Crystal & Space group & System & Functional & Remark & Result & measured \\
\hline
orthorhombic Sc$_3$FeC$_4$ & Immm & - & DFT-LDA & - & mean density of states in a window of roughly ±0.2 eV centred on E$_F$ 0.391 states/eV per atom; spin polarization ratio near the Fermi energy -11.76 %; largest on-site spin moment 0.500 μB & - \\
trigonal CdZnTe$_2$ & P3m1 & (0001) in-plane biaxial strain of +1.5%, no out-of-plane cell relaxation & mBJ & - & calculated energy band gap 1.74 eV & - \\
CdPbSe2 & P-4m2 & - & GGA-PBEsol & doubtful: the cell is unstable against strain in DFT & elastic constant C$_{11}$ 51.49 GPa; elastic constant C$_{12}$ 31.49 GPa; elastic constant C$_{13}$ 39.86 GPa; elastic constant C$_{33}$ 53.65 GPa; elastic constant C$_{44}$ -16.60 GPa & - \\
T-lanthanum cuprate & I4/mmm & - & MACE-MPA-0 (machine-learned potential) & - & volume per atom 14.7 Å³ per atom & La2CuO4 (Cmce): volume = 13.58 Å³/atom (diffraction) \\